DFT results

At the PBEsol level, Pd3Ni3GeSi2 (P-6) shows a lowest optical phonon at the zone centre (negative if imaginary) of 106.9 cm⁻¹, a resistivity from phonons at 300 K (in the basal plane) of 18.59 μΩ cm, a resistivity from phonons at 300 K (along c) of 18.01 μΩ cm, an electron-phonon coupling constant λ of 0.211 and an electrons' mean free path at 300 K of 12.17 nm. According to SCAN, ZrIrCoAl (F-43m) (-1.2% biaxial strain in the (001) plane) has a magnetic moment of 0.25 μB/atom. At the r2SCAN level, half-Heusler TiRhSb (F-43m) shows a shear modulus (Hill average) of 62.02 GPa, a Young's modulus (Hill average) of 164.2 GPa, an elastic constant C11 of 230.0 GPa, an elastic constant C12 of 117.8 GPa, an elastic constant C44 of 66.32 GPa and a Poisson's ratio (Hill average) of 0.324. At the PBEsol level, Al₂B₂NAs₃ (Cm) shows a lowest optical phonon at the zone centre (negative if imaginary) of 56.29 cm⁻¹. According to HSE06, CaFeOS (P21) (+2.4% biaxial strain in the (100) plane, other dimensions held) has a magnetic moment of 0.00 μB/atom. According to SOGGA11, Ca4IrRhAg2N2 (I4/mmm) has a formation energy of -0.42 eV/atom. At the PBEsol level, TaNbBi₂O₁₀ (Amm2) shows a volume of 18.1 Å³/atom. At the r2SCAN level, Pb₄SnS₃Se₂ (Imm2) ((100) in-plane biaxial strain of -2%) shows a longest distance from Se to its first shell of neighbours of 3.081 Å and a strain normal to the (100) plane of 1.533 %. At the spline MEAM (force field) level, α-Ta (uniaxial [111] strain of +2.4%) shows a volume of 18.5 Å³/atom. In experiments on unstrained Ta (Im-3m), the volume is 18.06 Å³/atom (diffraction). According to PET-OMAD-S (machine-learned potential), Mg₄IrCuSn₂ (P6̄m2) has a formation energy of -0.26 eV/atom. At the RS-DDH level, Zn₂HfO₄ (Fd3̄m) shows a calculated band gap of 4.99 eV. According to SCAN, Y₆AlSn (P4/mmm) (lattice fixed to that of Sc₆AlSn) has a density of states within about 0.2 eV of the Fermi level of 0.963 states/eV per atom. At the EAM (force field) level, TaW₃Mo₄ (Pmmm) ((100) in-plane biaxial strain of -1.5%) shows a lowest optical phonon at the zone centre (negative if imaginary) of 96.96 cm⁻¹. At the PBEsol level, Si₆MoWCo₄ (I4/mmm) (remark: doubtful: the cell is unstable against strain in DFT) shows an elastic constant C11 of 305.5 GPa, an elastic constant C12 of 194.4 GPa, an elastic constant C13 of 192.5 GPa, an elastic constant C33 of 359.4 GPa and an elastic constant C44 of 73.22 GPa. According to r2SCAN, Y₃ScAu₄ (P4/mmm) has a calculated band gap of 0.00 eV. According to HSEsol, Fr₄K₂IBr₅ (Cm) has a calculated band gap of 4.45 eV.